[HSE06 hybrid DFT] Lu2C3N6 [R-3c]: density = 4.598 g/cm³, mean distance to the nearest neighbour = 1.413 Å, lattice constant a = 6.327 Å, lattice constant c = 29.38 Å, mean distance from the Lu site to its 6 nearest neighbours = 2.315 Å [experiment: a = 6.267, c = 29.367 Å (293 K, diffraction)]
[GGA-PBEsol] ZrPdGe2 [P4/nmm]: density = 8.431 g/cm³, mean distance to the nearest neighbour = 2.671 Å, lattice constant a = 3.855 Å, lattice constant c = 9.091 Å, mean distance from the Pd site to its 8 nearest neighbours = 2.649 Å
[r2SCAN+rVV10] Cd3NCl2I [Pm]: density = 4.970 g/cm³, mean distance to the nearest neighbour = 2.368 Å, lattice constant a = 6.723 Å, lattice constant b = 3.995 Å, lattice constant c = 6.846 Å, β of the conventional cell = 93.87 °
[r2SCAN+D3(BJ)] GaAlTeS2 [Cmc2_1]: density = 4.203 g/cm³, mean distance to the nearest neighbour = 2.378 Å, lattice constant a = 3.799 Å, lattice constant b = 19.16 Å, lattice constant c = 6.264 Å, mean distance from S to its 3 nearest neighbours = 2.404 Å
[r2SCAN meta-GGA] Cs3LaLu2S6 [Cm]: density = 5.060 g/cm³, mean distance to the nearest neighbour = 2.913 Å, lattice constant a = 7.100 Å, lattice constant b = 12.29 Å, lattice constant c = 8.460 Å, β of the conventional cell = 106.3 °
[r2SCAN meta-GGA] BaPt4Cd [F-43m], biaxially strained by -1% in the (001) plane: density = 14.69 g/cm³, mean distance to the nearest neighbour = 2.861 Å, shortest distance from Ba to its first shell of neighbours = 3.203 Å, longest distance from Ba to its first shell of neighbours = 3.357 Å, strain normal to the (001) plane = 1.151 %
[r2SCAN meta-GGA] CdS [P3121]: density = 5.490 g/cm³, mean distance to the nearest neighbour = 2.534 Å, lattice constant a = 3.981 Å, lattice constant c = 9.551 Å, mean distance from the S site to its 4 nearest neighbours = 2.604 Å [experiment: CdS (phase not stated): density 4.82 g/cm³ (single crystal, hexagonal, class 6mm)]
[HSE06+D3] SiH4 [I-43m]: density = 0.758 g/cm³, mean distance to the nearest neighbour = 1.481 Å
[r2SCAN meta-GGA] BeZn3STe3 [R3m]: density = 5.194 g/cm³, mean distance to the nearest neighbour = 2.458 Å, lattice constant a = 4.123 Å, lattice constant c = 40.38 Å, mean distance from the Be site to its 4 nearest neighbours = 2.486 Å
[r2SCAN meta-GGA] HfTiNiW3 [R3m]: density = 14.03 g/cm³, mean distance to the nearest neighbour = 2.734 Å, lattice constant a = 5.167 Å, lattice constant c = 12.85 Å, mean distance from Ni to its 6 nearest neighbours = 2.610 Å, mean distance from W to its 6 nearest neighbours = 2.592 Å
[GGA-PBEsol] ZnPb3S4 [C2/m]: density = 7.259 g/cm³, mean distance to the nearest neighbour = 2.622 Å, lattice constant a = 13.32 Å, lattice constant b = 4.076 Å, lattice constant c = 7.005 Å, β of the conventional cell = 101.4 °
[GGA-PBEsol] SrEuIr4Ge4 [Cmmm]: density = 11.85 g/cm³, mean distance to the nearest neighbour = 2.608 Å, lattice constant a = 5.882 Å, lattice constant b = 10.52 Å, lattice constant c = 5.883 Å, mean distance from Eu to its 16 nearest neighbours = 3.289 Å
[r2SCAN meta-GGA] Mg4Te5O3 [R3]: density = 5.298 g/cm³, mean distance to the nearest neighbour = 2.225 Å, lattice constant a = 8.812 Å, lattice constant c = 10.95 Å, mean distance from O to its nearest neighbour = 2.108 Å, mean distance from Te to its nearest neighbour = 2.381 Å
[r2SCAN meta-GGA] HfZr2SiO8 [I-42m]: density = 6.703 g/cm³, mean distance to the nearest neighbour = 1.886 Å, lattice constant a = 4.956 Å, lattice constant c = 10.43 Å, mean distance from Zr to its 4 nearest neighbours = 2.030 Å, mean distance from Hf to its 4 nearest neighbours = 2.135 Å
[r2SCAN meta-GGA] BaGaAs [P3m1]: density = 5.449 g/cm³, mean distance to the nearest neighbour = 2.882 Å, lattice constant a = 4.348 Å, lattice constant c = 5.250 Å, mean distance from the As site to its 3 nearest neighbours = 2.683 Å
[rVV10] PtPbSeTe [Amm2]: density = 9.698 g/cm³, mean distance to the nearest neighbour = 2.732 Å, lattice constant a = 3.987 Å, lattice constant b = 4.153 Å, lattice constant c = 12.59 Å, mean distance from the Pt site to its 5 nearest neighbours = 2.802 Å